crystal	space group	system	method	result	lab value
PbSiO3	Pm-3m	-	LDA	Poisson's ratio (Hill average) 0.253; longitudinal speed of sound in a polycrystal 6.695 km/s; transverse speed of sound in a polycrystal 3.851 km/s; elastic Debye temperature 591.6 K	-
rock-salt VN	Fm-3m	-	revPBE	Poisson's ratio (Hill average) 0.280; longitudinal speed of sound in a polycrystal 9.159 km/s; transverse speed of sound in a polycrystal 5.066 km/s; elastic Debye temperature 812.7 K	Debye temperature 527 K (NaCl type, 298 K, diffraction, X-ray Debye-Waller factors); VN (Fm-3m): Poisson's ratio 0.256 (film, VRH average of measured elastic constants)
Ir3CoHf4Sb4	P-43m	-	LDA	Poisson's ratio (Hill average) 0.306; longitudinal speed of sound in a polycrystal 4.748 km/s; transverse speed of sound in a polycrystal 2.511 km/s; elastic Debye temperature 310.8 K	-
alpha-tin	-	-	LDA	Poisson's ratio (Hill average) 0.279; Vickers hardness (empirical estimate) 3.578 GPa; longitudinal speed of sound in a polycrystal 3.632 km/s; transverse speed of sound in a polycrystal 2.010 km/s; elastic Debye temperature 206.6 K	Debye temperature 210 K (gray, calorimetric, low-temperature limit); Sn (I41/amd): Poisson's ratio 0.34 (298 K), Knoop hardness 7.1 kgf/mm² (100 g load, mechanically polished), longitudinal speed of sound 3220 m/s (from measured elastic properties), transverse speed of sound 1.67 km/s (polycrystal, 295 K)
lead metastannate	Pm-3m	at 20 GPa	r2SCAN	Poisson's ratio (Hill average) 0.300; longitudinal speed of sound in a polycrystal 6.445 km/s; transverse speed of sound in a polycrystal 3.443 km/s; elastic Debye temperature 495.8 K	-
B3 aluminium phosphide	-	-	PBE	Poisson's ratio (Hill average) 0.257; Vickers hardness (empirical estimate) 7.154 GPa; longitudinal speed of sound in a polycrystal 7.923 km/s; transverse speed of sound in a polycrystal 4.529 km/s; elastic Debye temperature 544.5 K	Vickers hardness 9.4 GPa (zincblende), Debye temperature 687 K (300 K)
NbAg3S4	P-43m	-	r2SCAN	Poisson's ratio (Hill average) 0.297; longitudinal speed of sound in a polycrystal 3.150 km/s; transverse speed of sound in a polycrystal 1.694 km/s; elastic Debye temperature 186.3 K	-
B20 ruthenium monosilicide	-	-	AM05	Poisson's ratio (Hill average) 0.287; longitudinal speed of sound in a polycrystal 6.892 km/s; transverse speed of sound in a polycrystal 3.769 km/s; elastic Debye temperature 534.0 K	-